Computed values

Task: estimate the DFT-PBEsol result for Na substituting for Eu in EuHBr [P4/nmm] (25% Na).
Answer: total magnetic moment per cell 20 μB and largest atomic spin magnetic moment 6.507 μB

Task: estimate the DFT-PBEsol result for Cr₃Mn₅W₄Ge₂Si₂ [Fmm2, orthorhombic].
Answer: volume per atom 12 Å^3/atom

Q: What does DFT-PBEsol give for substitutional Co on the Pt site in intermetallic PtZn₃ [Pmmn, orthorhombic] (substituted fraction x = 1/8)?
A: The ΔE_sub is 1.4 eV.

Q: What does MVS give for Mn4Al3Ga9 [P2/m]?
A: The electronic DOS in a window of about ±0.4 eV centered on the Fermi energy is 0.277 states/eV per atom, the degree of spin polarisation around EF is 7.95 % and the largest atomic spin magnetic moment is 1.330 μB.

Q: What does PET-OMat-S (machine-learned potential) give for the (110) surface of Ta8Nb3 [C2/m] (8.9 Å film)?
A: The specific surface energy is 2.4 J/m².

Q: What does DFT-PBEsol give for intermetallic CaMgLa₂ [P4mm, tetragonal]?
A: The electronic DOS in a window of about ±0.2 eV centered on the Fermi energy is 1.162 states/eV per atom, the avg. Fermi velocity vF is 2.885 10⁵ m/s, the arithmetic mean of the Voigt and Reuss shear moduli is 15.96 GPa, the E_Hill is 39.55 GPa, the elastic constant C11 is 48.07 GPa and the elastic constant C12 is 6.91 GPa.

Task: estimate the hybrid DFT (HSE06) result for a (101) slab of intermetallic Y₅Pd₄In [P4/mmm, tetragonal] (film thickness 6.9 Å).
Answer: computed band gap Eg 0.0 eV

Task: estimate the r²SCAN+rVV10 result for substitutional Pd on the Cr site in C15 Cr₂Nb (substituted fraction x = 1/16).
Answer: electronic DOS in a window of about ±0.4 eV centered on the Fermi energy 1.033 states/eV per atom

Task: estimate the optPBE-vdW result for a neutral Br vacancy in NbOBrI₂ [C2, monoclinic] (30-atom cell, chemical potentials of the pure elements) (remark: doubtful: it includes the strain energy of another functional's geometry).
Answer: formation energy E_f 2.6 eV

Task: estimate the DFT (LDA) result for substitutional Pb on the Pt site in Pt₂Si₃ (platinum silicide) [P6₃/mmc, hexagonal] (substituted fraction x = 1/12).
Answer: electronic DOS in a window of about ±0.4 eV centered on the Fermi energy 0.306 states/eV per atom

Q: What does DFT (r2SCAN) give for HgS (mercury sulfide) [Pmmn, orthorhombic]?
A: The volume per atom is 28 Å^3/atom.
Measurements on HgS (F-43m) find a volume of 25.05 Å³/atom (diffraction).

Task: estimate the hybrid DFT (HSE06) result for Ni2MnFe [P4/mmm].
Answer: magnetization M 2.0 μB/atom

Q: What does DFT-PBEsol give for a (101̄0) slab of intermetallic Co₃Zn [R3̄m, rhombohedral] (film thickness 5.1 Å)?
A: The electronic DOS in a window of about ±0.2 eV centered on the Fermi energy is 1.117 states/eV per atom, the degree of spin polarisation around EF is -61.86 % and the largest atomic spin magnetic moment is 1.838 μB.

Q: What does PET-OMat-S (machine-learned potential) give for intermetallic MgSc₃Zn [Cmcm, orthorhombic]?
A: The arithmetic mean of the Voigt and Reuss shear moduli is 27.38 GPa, the E_Hill is 70.41 GPa, the ν (Hill average) is 0.286, the longitudinal sound speed in the polycrystalline material is 5.153 km/s, the vt (polycrystal) is 2.822 km/s and the Debye temperature derived from elastic moduli is 335.9 K.

Q: What does DFT-PBEsol give for In₆ReSe₇ (indium rhenium selenide) [P1, triclinic] (distant dopant pair) (remark: doubtful: it includes the strain energy of another functional's geometry)?
A: The defect pairing energy (negative when pairing is favourable) is -0.172 eV.

Q: What does DFT (r2SCAN) give for substitutional Cd on the Ca site in Ca₆Ag₁₆N (calcium silver nitride) [Im3̄m, cubic] (substituted fraction x = 1/12)?
A: The length of lattice vector a is 9.763 Å, the ⟨dNN⟩ at the dopant site is 2.920 Å and the relative change in volume per atom is -0.514 %.

Q: What does HSE06@PBE give for Ba2YNbO6 [Fm-3m]?
A: The computed lowest direct bandgap is 4.880 eV.
As measured, it has a band gap of 3.8 eV (powder, diffuse reflectance).

Task: estimate the DFT (r2SCAN) result for a (010) slab of Mg₂C₃ (magnesium carbide) [C2/m, monoclinic] (film thickness 7.0 Å).
Answer: EA 2.2 eV

Q: What does DFT-PBEsol give for intermetallic Ba₂SrIn [P4/mmm, tetragonal]?
A: The electronic DOS in a window of about ±0.4 eV centered on the Fermi energy is 1.125 states/eV per atom, the arithmetic mean of the Voigt and Reuss shear moduli is 9.55 GPa, the E_Hill is 23.56 GPa, the elastic constant C11 is 27.86 GPa, the elastic constant C12 is 8.02 GPa and the elastic constant C13 is 11.37 GPa.

Task: estimate the DFT (r2SCAN) result for substitutional Mo on the Si site (site 2 of 3) in TaSi₃C₄ [P3m1, trigonal] (substituted fraction x = 1/12) (remark: doubtful: it includes the strain energy of another functional's geometry).
Answer: ΔE_sub 2.3 eV

Task: estimate the DFT-PBEsol result for a neutral Al vacancy (site 1 of 2) in Al₂TaNbO₈ (aluminum tantalum niobium oxide) [Cm, monoclinic] (36-atom cell, chemical potentials of the pure elements).
Answer: formation energy E_f 13.1 eV

Q: What does DFT (LDA) give for a (112̄0) slab of intermetallic CoCuSn₄ [R3̄m, rhombohedral] (film thickness 6.6 Å) (remark: doubtful: it includes the strain energy of another functional's geometry)?
A: The specific surface energy is 0.9 J/m².

Q: What does PBEsol+DMFT give for substitutional Nb on the Hf site in intermetallic HfTiAg₂ [P4mm, tetragonal] (substituted fraction x = 1/8)?
A: The largest persistent d-electron local moment in the paramagnet is 0.136 μB and the largest instantaneous d-electron local moment is 1.809 μB.

Task: estimate the DFT (r2SCAN) result for TaNb₅C₃ (tantalum niobium carbide) [R3, rhombohedral].
Answer: length of lattice vector a 5.420 Å and cell length c 14.93 Å